Calculated properties

Within HSE12s, Cr-site Al (Al_Cr) in 2H-CrS2 (1 of 8 replaced) (remark: doubtful) is found to have a theoretical gap between filled and empty levels of 0.000 eV, a net spin moment of the cell of 3 μB and a largest spin moment on one atom of 2.848 μB.
Within HSE06, the (11-20) surface of InAl2BAs4 in R3m (5.9 Å film) is found to have an ionization energy of 4.98 eV.
Within PBEsol, the (11-20) surface of GaAl2B2As5 in R3m (7.5 Å film) is found to have an electron affinity of 4.38 eV.
Ni4CaGe6 in #121 was studied in BLYP, where its density of states within about 0.4 eV of the Fermi level equals 0.450 states/eV per atom.
Within r2SCAN, a neutral Mg-on-Cu antisite (Mg_Cu) in CuMgSb in #36 (24 atoms per supercell, pure elements as reference) is found to have a defect formation energy of 0.72 eV.
Nb2ZrCr in Cmmm was studied in PBEsol, where its elastic Debye temperature equals 230.1 K.
Within HSE06, MgCa4Te3S2 in #44 is found to have a theoretical band gap of 2.52 eV.
In-site Co (Co_In) (site 1 of 2) in InSb in #63 (dopant: Co, 16.7%) was studied in r2SCAN (remark: doubtful: the cells may differ in a second way, such as a distortion that only some of them made, so their differences needn't come from the stated change), where its mean distance from the doped site to its 8 nearest neighbours equals 3.129 Å and its change in volume per atom equals -3.540 %.
CdZnSb2Te4Cl2 in #12 was studied in HISS, where its theoretical band gap equals 1.62 eV.
Sc-site Zr (Zr_Sc) (site 2 of 2) in GaSc2Y2N5 in #160 (1 of 6 replaced) was studied in r2SCAN, where its lattice constant a equals 3.274 Å, its lattice constant c equals 39.65 Å, its mean distance from the doped site to its 6 nearest neighbours equals 2.263 Å and its change in volume per atom equals 0.107 %.
Al2Ti(100) surface in #59 (4.6 Å slab) was studied in LDA, where its work function equals 4.02 eV.
Within DD-r2SCANH, GeO2 in Pnma is found to have a theoretical widest gap near the Fermi level of 6.253 eV and a theoretical gap between filled and empty levels of 6.253 eV. Experimentally, GeO2 (rutile, P42/mnm) has a band gap of 4.68 eV.
beta-TaLi3O4 was studied in vdW-DF, where its theoretical widest gap near the Fermi level equals 4.674 eV and its theoretical gap between filled and empty levels equals 4.674 eV. Experimentally, it has a smallest direct gap of 4.85 eV (diffuse reflectance).
Zr3Te2Se in #63 was studied in PBEsol, where its longitudinal speed of sound in a polycrystal equals 5.113 km/s, its transverse speed of sound in a polycrystal equals 2.962 km/s and its elastic Debye temperature equals 349.6 K.
Fe substituting for Co (next to 4 Al and 4 Co) in Co3Al in Fm-3m (1 in 24) was studied in PBEsol, where its density of states within about 0.4 eV of the Fermi level equals 1.136 states/eV per atom, its spin polarisation near the Fermi level equals -62.79 %, its net spin moment of the cell equals 32.77 μB and its largest spin moment on one atom equals 2.065 μB.
Within LDA, Cu-site Ga (Ga_Cu) in L10 CuAu in #123 (1 of 16 replaced) (remark: doubtful: it includes the strain energy of another functional's geometry) is found to have a substitution energy of -0.66 eV.